Calculated properties

Crystal  Symmetry  System  observed  Functional  Remark  Result
C2 N3 Si1 Ti4  R3m, #160  -  -  PET-OMat-S (machine-learned potential)  -  formation energy from the elements -1.1 eV per atom
K2PtBr6  P4/mnc  -  -  HSE06@PBE  -  calculated band gap 2.4 eV
In5 Ni1  I4/mcm, #140  -0.75% biaxial strain parallel to (001)  -  r²SCAN  -  strain perpendicular to the (001) plane 0.876 %
Al1 Cu1 Se3 Zn1  Cm, #8  -  -  SG4  without LO-TO splitting  ω_max(Γ) 376 cm⁻¹
C2 F6 S2 Se6 Zn1  R3̄, #148  at 2 GPa  -  r2SCAN+D3(BJ)  -  volume 18 Å^3/atom
Cd2 K2 S1 Se1 Te1  Cm, #8  +0.75% biaxial strain parallel to (001)  -  HSE  -  calculated lowest direct bandgap 2.192 eV; energy difference ΔE with respect to the unstrained lattice 0.228 meV atom⁻¹; direction-averaged in-plane stress σip (positive for tension) 0.244 GPa
LuCoC2  P4/nmm  -  -  r2SCAN+rVV10  -  DOS within ~0.2 eV of EF 0.172 states/eV per atom
Ga1 In5 P3 Sb3  Pmm2, #25  -  -  SevenNet-l3i5 (machine-learned potential)  -  volume 30 Å^3/atom
Cd2 In1 Sn1  P2₁/m, #11  in the Ag₂InSn lattice  -  LDA  -  DOS within ~0.4 eV of EF 0.367 states/eV per atom
Co1 Pt4  I4/mmm, #139  AFM stacking of FM (101) layers  -  r²SCAN  -  magnetization M 0.0 μ_B/atom
B3 Ga1 N4  Imm2, #44  -  -  LDA  -  calculated lowest direct bandgap 2.192 eV
Bi4 Cr1 Te7  C2/m, #12  -0.8% biaxial strain parallel to (010)  -  CHGNet 0.3.0 (machine-learned potential)  -  volume 33 Å^3/atom
Al2 Co2 Ni1 Ru3  P4/mmm, #123  -  -  GGA-PBEsol  -  formation energy from the elements -0.2 eV per atom
Al2 Ge1 O6 Zn1  P3̄m1, #164  -  -  SevenNet-l3i5+D3(BJ) (machine-learned potential)  -  volume 11 Å^3/atom
CaZn2O3  P3m1  -  -  rigid-ion Morse (force field)  -  elastic modulus C11 131.6 GPa; elastic modulus C12 86.93 GPa; elastic modulus C13 80.54 GPa; elastic modulus C33 230.7 GPa; elastic modulus C44 -19.87 GPa
MnFe4Pt3Pd4  Pmmm  +3% shear strain between [100] and [010]  -  GGA-PBEsol  not the ground state  magnetization M 1.5 μ_B/atom
Cu6 Ge5 In2 Sn3 Sr4  Fmm2, #42  -  -  PET-MAD-S 1.6 (machine-learned potential)  -  Hill-averaged shear modulus GH 38.07 GPa; Young's modulus (Voigt–Reuss–Hill average) 96.46 GPa; νH 0.267; aggregate compressional wave velocity VP 4.248 km/s; polycrystalline transverse sound velocity 2.396 km/s; Debye characteristic temperature from elastic data 287.4 K
W2V2STe7  P3m1  -  -  r²SCAN  -  DOS within ~0.4 eV of EF 0.219 states/eV per atom; DOS spin polarization near EF 0.42 %; highest spin moment of any atom 1.180 μB
Hf1 S4 Se6 Sn4  P3m1, #156  +2% biaxial strain parallel to (0001)  -  r2SCAN+D3(BJ)  -  calculated lowest direct bandgap 1.320 eV
Cd4 Pb1 Te5  R3m, #160  -  -  HSE  -  calculated band gap 1.6 eV
In3 Pd1 Pt1  P2/m, #10  -  -  mBEEF  -  DOS within ~0.2 eV of EF 0.236 states/eV per atom
Al5 Cu3 Ni1 Rh1  P4mm, #99  +2% biaxial strain parallel to (100)  -  WC  -  DOS within ~0.2 eV of EF 0.307 states/eV per atom
Mg2 S3 Sc2 Te2  P3̄m1, #164  -  -  BEEF-vdW  -  harmonic mean of the directional hole effective masses 4.025 m_e
Ta6Mo  I4/mmm  -  -  GGA-PBEsol  -  volume 17 Å^3/atom
Ag2 Cu1 Fe1 O4  P2/m, #10  -  -  HSE  doubtful  highest spin moment of any atom 1.997 μB
Al2 Ti1  Pmmn, #59  +0.75% biaxial strain parallel to (001)  -  rSCAN  -  DOS within ~0.2 eV of EF 0.626 states/eV per atom
Ag1 Co1 Ni2  Imm2, #44  -  -  PET-OMat-S (machine-learned potential)  without LO-TO splitting  ω_max(Γ) 274 cm⁻¹
As4 In7 P1 Sb2  R3m, #160  +4.5% biaxial strain parallel to (101̄0)  -  r²SCAN  -  strain perpendicular to the (101̄0) plane -3.075 %
Nb2PbC  P63/mmc  on the lattice of Nb2GaC  -  r²SCAN  -  DOS within ~0.2 eV of EF 0.387 states/eV per atom
Al6 Ga2 Mn1  P6̄, #174  -  -  SCAN  doubtful: it includes the strain energy of another functional's geometry  relative energy taking the P6̄2m atomic ordering with 0% unlike-species pairs as zero 63.94 meV atom⁻¹
Pb2 Se1 Te3 Zn2  Pmm2, #25  -  -  HSE  -  calculated band gap 0.0 eV
Cs2 F6 K1 Ti1  Fm3̄m, #225  -  volume = 18.93 Å³/atom (diffraction)  r²SCAN  -  volume 19 Å^3/atom